Pb<sub>2</sub>ZrSnO<sub>6</sub> (space group P4/mmm, #123) (lattice parameters set to Ba<sub>2</sub>ZrSnO<sub>6</sub> values) was studied in GGA-PBEsol, where its lowest optical phonon at the zone centre (negative if imaginary) equals -122.2 cm⁻¹.
In the lab, unstrained NbC (NaCl type, Fm-3m) shows a band gap of 0 eV (a metal, no gap). B1 niobium carbide ((001) plane strained biaxially by +2.25%) was studied in GGA-PBE, where its theoretical band gap equals 0.00 eV.
ordered Hf<sub>0.75</sub>Zr<sub>0.25</sub>S<sub>2</sub> (space group C2/m, #12) was studied in LDA, where its volume equals 20.9 Å³ per atom.
Within PBE+rVV10L, MnFe<sub>5</sub>Sn<sub>2</sub>Ge<sub>2</sub> (space group Cm, #8) (+3% strain along [100], no Poisson relaxation) is found to have a net magnetic moment of 1.12 μB per atom.
AgLiTa2O6 (space group Cmmm) (at 6 GPa) was studied in GGA-PBE, where its mean electron effective mass equals 0.41 electron masses.
InGa2BP4 (space group P3m1) was studied in MACE-MPA-0 (machine-learned potential), where its volume equals 20.0 Å³ per atom.
AlB3N4 (space group Imm2) was studied in MACE-MPA-0 (machine-learned potential) (remark: doubtful: it includes the strain energy of another functional's geometry), where its formation energy equals -0.89 eV per atom.
W3MoSe6Te2 (space group Pm) (-2.4% biaxial strain in the (001) plane) was studied in HSE06@PBE, where its theoretical smallest direct gap equals 1.192 eV.
AuCu3-type YSn<sub>3</sub> was studied in optB88-vdW, where its mean Fermi velocity equals 6.755 10⁵ m/s, its shear modulus (Hill average) equals 15.91 GPa, its Young's modulus (Hill average) equals 43.74 GPa, its elastic constant C11 equals 68.68 GPa, its elastic constant C12 equals 53.12 GPa and its elastic constant C44 equals 25.57 GPa.
Within rev-vdW-DF2, ordered Mo<sub>0.5</sub>W<sub>0.5</sub>S<sub>0.5</sub>Se<sub>1.5</sub> (space group P3m1, #156) (ε_[0001] = -1.5%, uniaxial) is found to have a volume of 19.6 Å³ per atom.
Within mBJ, cubic barium zirconate (space group Pm-3m, #221) (+2.25% strain along [001], no Poisson relaxation) is found to have a mean electron effective mass of 0.62 electron masses.
Within HSE, ordered KSnAs<sub>0.5</sub>Sb<sub>0.5</sub> (space group P3m1, #156) (ε_[1-100] = -2%, uniaxial) is found to have a theoretical smallest direct gap of 0.564 eV.
Experiment gives LaN (Fm-3m) a volume of 18.30 Å³/atom (diffraction). wurtzite lanthanum nitride was studied in MACE-MPA-0 (machine-learned potential) (remark: doubtful: it relaxed to a cell whose proportions differ from the given one's by over 8%), where its volume equals 21.7 Å³ per atom.
Hf<sub>2</sub>ZrSnO<sub>8</sub> (space group Pm, #6) was studied in GGA-PBEsol (remark: doubtful), where its hole mass (harmonic mean over directions) equals 1.841 m_e.
Experiment gives unstrained GaP (zincblende, F-43m) an electron mass of 0.35 m_e. zinc-blende GaP (space group F-43m) (+1% biaxial strain in the (110) plane) was studied in GLLB-SC (remark: doubtful), where its mean electron effective mass equals 0.32 electron masses.
Within mBJ, CuCrO<sub>2</sub> (cuprous chromite) (space group C2/m, #12) ((001) plane strained biaxially by +0.5%) is found to have a net magnetic moment of 0.00 μB per atom.
Within PBE+D3(BJ), ordered AlTe<sub>0.25</sub>Se<sub>0.5</sub>S<sub>0.25</sub> (space group P3m1, #156) (ε_[1-100] = +0.8%, uniaxial) is found to have a mean electron effective mass of 0.46 electron masses.
Within HSE03, Mg<sub>3</sub>CuZn<sub>2</sub>O<sub>6</sub> (space group P3m1, #156) is found to have a net magnetic moment of 0.08 μB per atom.
Sc4InN5 (space group R-3m) was studied in rSCAN (remark: doubtful: it includes the strain energy of another functional's geometry), where its formation energy equals -1.75 eV per atom.
Within HSE06@PBE, SrO2 (space group I4/mmm) is found to have a theoretical smallest direct gap of 4.875 eV.
Within GGA-PBEsol, Ca3NiReSe7 (space group I4mm) (at 1.5 GPa) is found to have a lattice constant a of 4.090 Å, a lattice constant c of 31.61 Å, a density of 5.764 g/cm³, a mean distance to the nearest neighbour of 2.559 Å, a shortest distance from Re to its first shell of neighbours of 2.434 Å and a longest distance from Re to its first shell of neighbours of 2.446 Å.
ZrVN<sub>2</sub> (space group P-3m1, #164) ((0001) plane strained biaxially by -1.5%) was studied in GGA-PBEsol, where its lowest optical phonon at the zone centre (negative if imaginary) equals 190.0 cm⁻¹.
Within rVV10, ordered InCl<sub>0.5</sub>I<sub>0.5</sub> (space group Amm2, #38) is found to have a mean electron effective mass of 0.26 electron masses.
Within r²SCAN, Zn<sub>2</sub>C (space group Pnnm, #58) (remark: doubtful: it includes the strain energy of another functional's geometry) is found to have a formation energy of 0.55 eV per atom.
Within rSCAN, Li<sub>3</sub>FeN<sub>2</sub> (lithium iron nitride) (space group Ibam, #72) (applied [001]–[100] shear of +5.4%) is found to have a net magnetic moment of 0.39 μB per atom.
ordered In<sub>0.75</sub>Ga<sub>0.25</sub> (space group Cmmm, #65) (at a pressure of 1 GPa) was studied in GGA-PBE, where its volume equals 24.8 Å³ per atom.
Within r²SCAN, WMo3N4 (space group P3m1) (+1.6% biaxial strain in the (0001) plane) is found to have a density of states within about 0.4 eV of the Fermi level of 0.366 states/eV per atom.
ordered In<sub>0.5</sub>Ga<sub>0.25</sub>Al<sub>0.25</sub>N (space group P3m1, #156) (P3m1-type order, 10% pairs of dissimilar atoms) was studied in PET-OMat-S (machine-learned potential), where its energy relative to the P3m1 order with 40% unlike pairs equals 1.798 meV/atom.
Within GGA-PBEsol, MgHfZr2 (space group Pmm2) (at 8 GPa) is found to have a longest distance from Zr to its first shell of neighbours of 3.108 Å and a change in volume of -7.950 %.
Within MACE-MPA-0 (machine-learned potential), GeCSi<sub>2</sub>O<sub>8</sub> (space group C2, #5) is found to have a bulk modulus of 34 GPa.
Within PET-MAD-S 1.6 (machine-learned potential), an ultrathin sheet of TiSeTe is found to have a formation energy of -1.05 eV per atom.
Within optB88-vdW, Ti<sub>3</sub>Mn<sub>3</sub>InSb (space group Amm2, #38) ((001) plane strained biaxially by +1.6%) (remark: doubtful) is found to have a density of states within about 0.2 eV of the Fermi level of 0.859 states/eV per atom, a spin polarisation near the Fermi level of -17.33 % and a largest spin moment on one atom of 2.473 μB.